First-principles data

| formula | space group | case | method | remark | result | measured |
|---|---|---|---|---|---|---|
| orthorhombic Ca4Co2NiPtN4 | Fmmm, #69 | - | PBEsol | - | longitudinal speed of sound in a polycrystal 6.053 km/s; transverse speed of sound in a polycrystal 3.329 km/s; elastic Debye temperature 450.6 K | - |
| tetragonal Sc-Mg-Pt-Al compound ScMgPt2Al | I-4m2, #119 | - | LDA | - | density of states within about 0.2 eV of the Fermi level 0.520 states/eV per atom | - |
| tetragonal lanthanum palladium germanide LaPdGe | I41md, #109 | - | HSE06 | - | volume 23.1 Å³ per atom | - |
| monoclinic Ga2S2Te | Cc, #9 | [100] axis strained uniaxially by -3% | PET-MAD-S 1.6 (machine-learned potential) | - | lowest optical phonon at the zone centre (negative if imaginary) 56.12 cm⁻¹ | - |
| beta-NaFeO2-type ZnGeN2 | - | +1.5% (001) biaxial strain | PBEsol | without LO-TO splitting | highest zone-center phonon 747 cm⁻¹ | unstrained ZnGeN2 (Pna21): highest zone-centre phonon 785.9 cm⁻¹ (single crystal, polarized micro-Raman) |
| trigonal Sc2GeSb2Te7 | P-3m1, #164 | - | r2SCAN | doubtful: it includes the strain energy of another functional's geometry | formation energy -0.62 eV per atom | - |
| rhombohedral lithium iron lead oxide LiFePb2O6 | R3, #146 | - | MACE-MPA-0 (machine-learned potential) | - | lowest optical phonon at the zone centre (negative if imaginary) 97.20 cm⁻¹ | - |
| cubic Sc-Au-Pb compound ScAuPb | F-43m, #216 | - | HSE06 | - | calculated band gap 0.21 eV | - |